Pt₂Sc₂₃Ga₇O₄₈ (space group P1, no. 1) | HSE06 hybrid DFT | E_f -3.1 eV atom⁻¹
ZrSnO₃ (space group P2₁/c, no. 14) | HSE06 hybrid DFT | E_f -2.6 eV atom⁻¹
monoclinic strontium cobalt tungstate | r²SCAN+U | E_f -2.6 eV atom⁻¹
Y2NH3 (space group Pn-3m) | r2SCAN meta-GGA | E_f -1.0 eV atom⁻¹
MgAl₂Se₄ (space group I4̄, no. 82) | r²SCAN+rVV10 | E_f -1.2 eV atom⁻¹
Ti₂InN (space group R3̄m, no. 166) | r2SCAN meta-GGA | E_f -1.2 eV atom⁻¹
ScSbS₃ (space group Pnma, no. 62) | HSE06+D3 | E_f -1.3 eV atom⁻¹
Pt2Ti5N4 (space group P-3m1) | DFT-LDA | E_f -1.7 eV atom⁻¹
Zn4Ga3Al5O16 (space group P1) | HSE06 hybrid DFT | E_f -2.4 eV atom⁻¹
LiNbO₂ (lithium niobite) (space group P6̄m2, no. 187) | r2SCAN meta-GGA | E_f -2.6 eV atom⁻¹
VBO4 (space group C2/c) | r2SCAN meta-GGA | E_f -2.5 eV atom⁻¹
NiGa2 (space group Immm) | r2SCAN meta-GGA | E_f -0.3 eV atom⁻¹
KMg2BiTe (space group Pnma) | HSE06+D3 | E_f -0.7 eV atom⁻¹
SrTiO₃ (STO) (space group R3̄, no. 148) | r²SCAN+U+rVV10 | E_f -3.3 eV atom⁻¹; vs measured: SrTiO3 (perovskite, Pm-3m): formation enthalpy -397 kcal/mol, or -3.44 eV/atom (298 K)
monoclinic molybdenum ditelluride | r²SCAN+rVV10 | E_f -0.3 eV atom⁻¹; vs measured: formation enthalpy -84 kJ/mol (powder, 298.15 K, quoted from O'Hare and Hope)
In₂V₂O₇ (space group Fd3̄m, no. 227) | HSE06 hybrid DFT | E_f -2.1 eV atom⁻¹
CsBaAu₃ (space group Pmma, no. 51) | r2SCAN meta-GGA | E_f -0.6 eV atom⁻¹
SmNb₄S₈ (space group P6₃/mmc, no. 194) | r2SCAN meta-GGA | E_f -1.5 eV atom⁻¹
InSnF7 (space group P21) | r²SCAN+rVV10 | E_f -2.8 eV atom⁻¹
LiMgCoO₃ (space group C2/m, no. 12) | r²SCAN+rVV10 | E_f -2.2 eV atom⁻¹
K₄₇Mg₈Hg₂I₆₃ (space group C2, no. 5) | r²SCAN+rVV10 | E_f -1.5 eV atom⁻¹
Hf6O11(CO3) (space group P-1) | DFT (PBEsol) | E_f -3.2 eV atom⁻¹
Na2LiBiO4 (space group P2/c) | r²SCAN+rVV10 | E_f -1.6 eV atom⁻¹
CuMg₄Zn₁₂Be₂AlTe₂₀ (space group I4̄, no. 82) | r2SCAN meta-GGA | E_f -0.6 eV atom⁻¹